DFT results

compound & symmetry & system & functional & remark & result & experiment \\
\hline
N8PbSi5 & Pm & - & PET-MAD-S 1.6 (machine-learned potential) & - & minimum optical phonon frequency ω_min at the Γ point (imaginary modes negative) 61.62 cm^-1 & - \\
ordered Ga0.5Al0.5N & R3m & R3m order with 50% unlike pairs & PBEsol0 & - & calculated bandgap energy 4.68 eV & - \\
H2NbO6Ta & R3 & - & PBE0@PBE & - & calculated smallest direct gap 5.450 eV & - \\
AlNbO6Ti & P4_2nm & +2% uniaxial strain along [110] & DFT-PBEsol & - & calculated smallest direct gap 1.912 eV & - \\
CrNiSb & P-62m & +1% biaxial strain in the (0001) plane, other dimensions held & DFT-PBEsol & doubtful & D(E) averaged from about 0.2 eV below to about 0.2 eV above E_F 0.423 states/eV per atom; spin polarization P close to the Fermi level 4.98 % & - \\
C2SiTa & P3m1 & P3m1 order with 38% unlike pairs & DFT-PBEsol & - & density 7.964 g/cc; mean nearest-neighbor separation 1.959 Å; lattice parameter a 3.195 Å; c 21.99 Å & - \\
GeNb3 & Pm-3m & - & DFT-r2SCAN & - & lattice parameter a 4.087 Å; density 8.548 g/cc; mean nearest-neighbor separation 2.890 Å & GeNb3 (β-W type, Pm-3n): density = 8.47 g/cm³ (X-ray density) \\
beta-Br8Nb3 & - & - & HSEsol & - & calculated smallest direct gap 0.161 eV & optical gap = 0.37 eV (layer-dimerized low-temperature phase, single crystal, FTIR transmission spectroscopy) \\
S4SnTi & - & 2D sheet, +3% biaxial strain in its plane & DFT-PBE & without LO-TO splitting & highest-frequency Γ mode without LO–TO splitting 327 cm^-1 & - \\
PtCu2Al2 & R3m & - & SevenNet-l3i5 (machine-learned potential) & - & incompressibility 149 GPa & - \\
CoCl2 & - & sheet, +0.75% uniaxial strain along a shortest lattice vector & DFT-PBE & - & net spin moment 1.00 μB per atom & - \\
cubic BaO3Zr & Pm-3m & -2.4% uniaxial strain along [110], other dimensions held & rigid-ion Morse (force field) & - & ΔE vs. the undeformed cell 8.740 meV per atom; longitudinal stress in uniaxial tension (+) or compression (−) -8.111 GPa & - \\
CrLiS2 & C2/m & - & DFT-PBE & - & highest spin moment of any atom 2.532 μB & CrLiS2 (P-3m1): ordered moment = 2.26 μB (powder, for Cr, neutron diffraction) \\
Al2BaO6Sn & P4/mmm & - & DFT-PBE & - & density 6.100 g/cc; mean nearest-neighbor separation 2.032 Å; lattice parameter a 3.845 Å; c 7.474 Å; average distance from the Sn site to its 12 nearest neighbors 2.593 Å & - \\
Co2Li3O6Ta & C2/m & - & MACE-MPA-0 (machine-learned potential) & - & Hill shear modulus 46.35 GPa; Hill-averaged Young's modulus 121.2 GPa; Poisson's ratio from the Hill-averaged bulk and shear moduli 0.308; longitudinal wave velocity of the polycrystalline aggregate 5.391 km s⁻¹; polycrystalline shear wave velocity 2.841 km s⁻¹; elastic Debye temperature θ_D 438.8 K & - \\
HfO8Ta3 & R-3 & - & DFT-PBE & - & D(E) averaged from about 0.4 eV below to about 0.4 eV above E_F 0.654 states/eV per atom & - \\